First-principles data

TiGeO4 (Cmmm, #65), on the lattice of SnGeO4 by GGA-PBEsol => calculated band-gap energy 0.88 eV
ScHfNi4 (F-43m) by rev-vdW-DF2 => DOS within ~0.2 eV of E_F 0.669 states/eV per atom
MoW (Cmmm, #65), +1.5% biaxial strain in the (010) plane by GGA-PBE => DOS within ~0.2 eV of E_F 0.550 states/eV per atom, average band velocity magnitude at E_F 7.563 10⁵ m/s, direction-averaged in-plane stress σ_ip (positive for tension) 6.538 GPa
Ni5PtCo3Fe3 (Pm, #6), +2.4% uniaxial strain along [001], other dimensions held by GGA-PBEsol => ⟨d_NN⟩ 2.455 angstrom, minimum first-shell coordination distance d_min of Co 2.397 angstrom, maximum distance from Co to its first-shell neighbors 2.714 angstrom
MnKAs (P4/nmm, #129) by r²SCAN => bulk elastic modulus 30 GPa
zinc blende manganese mononitride by WC (remark: doubtful: so small a gap may close between the k-points) => calculated band-gap energy 0.02 eV
Co3Fe5 (C2/m, #12), +2.4% biaxial strain in the (001) plane by MACE-MPA-0 (machine-learned potential) => cell volume per atom 12.0 A^3/atom
InS (P63/mmc), at 1.5 GPa by PBE+D3(BJ) => D_calc 4.684 g/cm3, ⟨d_NN⟩ 2.709 angstrom, minimum In–neighbor distance d_min 2.709 angstrom; vs expt.: InS (orthorhombic, Pnnm) at ambient pressure: density 5.2 g/cm³ (298 K)
GaPO4 (gallium orthophosphate) (C2221, #20) by BLYP (remark: doubtful: it includes the strain energy of another functional's geometry) => formation energy -2.14 eV atom⁻¹; vs expt.: GaPO4 (trigonal, P3121): formation enthalpy -1413 kJ/mol
As, sheet, +2% uniaxial strain in its plane, at right angles to a shortest lattice vector by GGA-PBEsol => average electron effective mass 0.39 mₑ
NbBiZn2N4 (Pm, #6) by PBE0@PBE => calculated band-gap energy 2.26 eV
AlGa2P3 (C222, #21), -1.5% biaxial strain in the (010) plane by GFN1-xTB (tight binding) => cell volume per atom 21.8 A^3/atom
Ca2PF (P-3m1) by GLLB-SC => average electron effective mass 0.43 mₑ
BiSnSbTe4, isolated sheet, +2% uniaxial strain in its plane, at right angles to a shortest lattice vector by GGA-PBE => ⟨d_NN⟩ 3.107 angstrom, vertical height h between the lowest and highest atoms 11.14 angstrom, minimum first-shell coordination distance d_min of Sb 3.027 angstrom, maximum distance from Sb to its first-shell neighbors 3.233 angstrom, in-plane transverse strain -0.446 %
LaYGeI2 (R3m), +1% biaxial strain in the (0001) plane by DFT-LDA => cell volume per atom 33.3 A^3/atom
Sn2Cu3Co3 (R-3m, #166) by DFT-LDA => DOS within ~0.2 eV of E_F 0.881 states/eV per atom, spin polarization ratio near the Fermi energy -51.42 %, maximum site-projected spin moment 1.371 μ_B
Sn2Ag3Ni3 (P-4m2, #115), -3% biaxial strain in the (110) plane by GGA-PBE => DOS within ~0.2 eV of E_F 0.541 states/eV per atom
LaTiAl2O6 (P4/mmm) by SevenNet-l3i5 (machine-learned potential) => c11 279.6 GPa, c12 192.9 GPa, c13 126.4 GPa, c33 318.7 GPa, c44 -134.6 GPa
CrVN2 (P4/mmm, #123) by SevenNet-l3i5 (machine-learned potential) => lowest zone-centre optic mode frequency (negative when imaginary) -168.9 cm-1
AlGa5N4P2 (Cm, #8), +2% biaxial strain in the (001) plane by MS2 => calculated band-gap energy 0.23 eV
VBiBr6, isolated sheet, +3% uniaxial strain along a shortest lattice vector by HSE => net magnetization 0.25 μB/atom
Li2ScInO4 (I-4m2) by r²SCAN => lowest zone-centre optic mode frequency (negative when imaginary) 133.7 cm-1
In2AlP2As (P3m1) by GFN1-xTB (tight binding) => G_Hill 21.62 GPa, Hill Young's modulus E_H 58.15 GPa, c11 96.34 GPa, c12 48.10 GPa, c13 41.73 GPa, c33 107.2 GPa
GeBiSbTe4 (I-4m2) by DFT-LDA => lattice constant a 6.041 angstrom, cell length c 11.96 angstrom, D_calc 6.954 g/cm3, ⟨d_NN⟩ 2.965 angstrom
SnCuNi2 (Amm2, #38) by r²SCAN => formation energy -0.07 eV atom⁻¹
SrHfO3 (strontium hafnate) (Imma, #74) by GGA-PBEsol => average electron effective mass 0.56 mₑ
In4YN5 (I4/m, #87) by GFN1-xTB (tight binding) => cell volume per atom 7.5 A^3/atom
HfPbCSn (P3m1, #156) by r²SCAN => cell volume per atom 21.8 A^3/atom
β-brass (CuZn) by GGA-PBEsol => D_calc 8.670 g/cm3, ⟨d_NN⟩ 2.522 angstrom, lattice constant a 2.912 angstrom, avg. NN distance at the Zn site (8 neighbors) 2.522 angstrom; vs expt.: density 8.32 g/cm³ (zhanghengite, calculated from X-ray cell), a = 2.959 Å (quoted from ICSD)
MgCu2 (Fd-3m), at 15 GPa by PW91 => DOS within ~0.2 eV of E_F 0.407 states/eV per atom
BaMn2As2 (barium manganese arsenide) (I4/mmm, #139), -0.5% biaxial strain in the (001) plane by GGA-PBEsol => ε_⊥ (normal to the (001) plane) 0.490 %
H2GeMoO6 (R-3, #148) by GGA-PBE => average electron effective mass 1.38 mₑ